DFT results

compound  space group  case  method  result  measured
SnBrI  Pnma, no. 62  biaxially strained by +1% in the (001) plane  r²SCAN+rVV10  a-axis lattice constant 8.951 Å; b 4.412 Å; lattice parameter c 10.52 Å; crystallographic density D_x 5.206 g/cm3; mean NN distance 2.867 Å; shortest I–neighbor distance in the first coordination shell 3.072 Å  -
Ga₂Se₂Te  I4₁md, no. 109  -  HSE06  a-axis lattice constant 7.349 Å; lattice parameter c 10.89 Å; crystallographic density D_x 4.801 g/cm3; mean NN distance 2.456 Å; shortest Te–neighbor distance in the first coordination shell 2.566 Å; longest Te bond length in the first coordination shell 2.566 Å  a = 7.261, c = 10.72 Å (diffraction)
MgHf₄N₅  I4/m, no. 87  under uniaxial strain of +1.5% in the [001] direction  r2SCAN  a-axis lattice constant 7.074 Å; lattice parameter c 4.537 Å; crystallographic density D_x 11.82 g/cm3; mean NN distance 2.218 Å; shortest Mg–neighbor distance in the first coordination shell 2.216 Å; longest Mg bond length in the first coordination shell 2.268 Å  -
Sr₂PtAl  R3m, no. 160  -  r2SCAN  a-axis lattice constant 4.335 Å; lattice parameter c 25.12 Å; crystallographic density D_x 4.840 g/cm3; mean NN distance 2.909 Å; shortest Al–neighbor distance in the first coordination shell 2.503 Å; longest Al bond length in the first coordination shell 2.503 Å  -